## GaBP2 (P-4m2), +2.4% biaxial strain in the (110) plane, other dimensions held
rSCAN results
energy relative to the unstrained cell: 14.52 meV/atom
mean in-plane stress, positive in tension: 6.302 GPa

## LiO<sub>2</sub>Cl (Cmcm), 3 GPa
GW (G0W0 from HSE06) results
calculated band gap: 6.6 eV

## ordered Cs<sub>0.5</sub>Rb<sub>0.5</sub>BiF<sub>4</sub> (C2)
PBE0 results
calculated smallest direct gap: 6.844 eV

## α-Co (P6<sub>3</sub>/mmc)
PBEsol results
calculated band gap: 0.0 eV
experiment: band gap = 0 eV (a metal, no gap)

## MnAl (Pm-3m)
r²SCAN results
density of states within about 0.2 eV of the Fermi level: 0.505 states/eV per atom
mean Fermi velocity: 5.535 10⁵ m/s
spin polarisation near the Fermi level: -42.37 %
largest spin moment on one atom: 3.427 μB
experiment: MnAl (τ, P4/mmm): ordered moment = 1.94 μB (for Mn)

## ZrPtO<sub>4</sub> (I4<sub>1</sub>md)
MS-B86bl results
hole mass (harmonic mean over directions): 1.623 m_e

## Ga4NP2As (Amm2)
v2-sregTM results
density of states within about 0.2 eV of the Fermi level: 0.073 states/eV per atom

## AuIn<sub>2</sub> (I4/mcm)
r²SCAN results
remark: without LO-TO splitting
highest zone-center phonon: 145 cm-1

## BaSr (P-3m1)
PBEsol results
formation energy: 0.0 eV/atom

## Ag<sub>3</sub>SbO<sub>4</sub> (R3c)
MACE-MPA-0 (machine-learned potential) results
remark: doubtful
shear modulus (Hill average): 8.48 GPa
Young's modulus (Hill average): 24.48 GPa
elastic constant C11: 83.32 GPa
elastic constant C12: 65.72 GPa
elastic constant C13: 68.70 GPa
elastic constant C33: 79.43 GPa

## CsZn4P3 (R-3m)
M06 results
calculated band gap: 1.6 eV

## CaMgGa<sub>3</sub> (I-4m2)
vdW-DF3-opt1 results
density of states within about 0.2 eV of the Fermi level: 0.246 states/eV per atom

## Br5ClInLi2Rb (#1), external pressure of 2 GPa
r²SCAN results
remark: without LO-TO splitting
highest zone-center phonon: 310 cm-1

## KLaZr<sub>2</sub>O<sub>6</sub> (P4/mmm)
mBEEF results
remark: doubtful
electron effective mass: 1.12 m_e

## LuAu<sub>4</sub>Sn (P6/mmm)
PBEsol results
bulk modulus: 112 GPa

## Rb<sub>2</sub>NaInF<sub>6</sub> (I4/m), +3.6% equibiaxial strain in (110), other strain components zero
PBEsol results
remark: doubtful: the cell may not be fully relaxed
lowest optical phonon at the zone centre (negative if imaginary): 11.64 cm⁻¹

## ordered Sc<sub>0.625</sub>Al<sub>0.375</sub>N (P4mm)
LDA results
remark: doubtful: the gap is so narrow that the bands may be crossed or inverted
calculated band gap: 0.1 eV

## Mg<sub>3</sub>HfTi<sub>2</sub>Zr<sub>3</sub>Pd<sub>3</sub> (Cmm2)
PBEsol results
remark: doubtful: it relaxed to a cell whose proportions differ from the given one's by over 8%
formation energy: -0.4 eV/atom

## MoRh (P4/mmm)
HSEsol results
calculated band gap: 0.0 eV
experiment: MoRh (phase not stated): band gap = 0 eV (a metal, no gap)

## AgCu<sub>2</sub>AsTe<sub>4</sub> (I-42m)
HSE06 results
formation energy: -0.1 eV/atom

## K<sub>2</sub>BaO<sub>2</sub> (P-3m1)
LDA results
calculated band gap: 1.9 eV

## VIr5 (P4/mmm)
MACE-MPA-0 (machine-learned potential) results
elastic constant C44: 180.8 GPa
Poisson's ratio (Hill average): 0.292
longitudinal speed of sound in a polycrystal: 5.477 km/s
transverse speed of sound in a polycrystal: 2.969 km/s
elastic Debye temperature: 406.5 K

## K<sub>2</sub>Na<sub>2</sub>OSe (P4mm), (100) biaxial strain, ε = +0.8%
HSE06 results
calculated band gap: 2.7 eV

## TaSi<sub>5</sub>C<sub>6</sub> (P3m1)
r2SCAN+D3(BJ)-ATM results
density of states within about 0.4 eV of the Fermi level: 0.155 states/eV per atom

## BeMgSi2As4 (I-42m)
BEEF-vdW results
hole mass (harmonic mean over directions): 0.191 m_e
shear modulus (Hill average): 40.09 GPa
Young's modulus (Hill average): 99.93 GPa
elastic constant C11: 103.1 GPa
elastic constant C12: 46.89 GPa

## TiVS<sub>2</sub>Se<sub>2</sub> (P-3m1)
LDA results
density of states within about 0.2 eV of the Fermi level: 0.572 states/eV per atom
largest spin moment on one atom: 0.000 μB

## TiZn<sub>3</sub> (P4/mmm)
PBEsol results
remark: doubtful
mean Fermi velocity: 4.922 10⁵ m/s

## Hf<sub>2</sub>ZrGa<sub>3</sub>Al<sub>6</sub> (Fmmm), 4 GPa
HISS+SOC results
volume: 17 Å³/atom

## Na3HCl2 (P-3m1)
GAM results
bulk modulus: 22 GPa

## PdNi2Ga (P4/mmm), -0.8% biaxial strain in the (110) plane
HSE06 results
remark: doubtful: it relaxed to a cell whose proportions differ from the given one's by over 8%
magnetic moment: 0.3 μB/atom

## KRb2CsS2 (P-4m2), +3.6% axial strain along [100] at fixed cross-section
DSH results
calculated band gap: 4.3 eV

## ordered CsAgSe<sub>0.5</sub>Te<sub>0.5</sub> (P4mm)
vdW-DF results
remark: without LO-TO splitting
highest zone-center phonon: 112 cm-1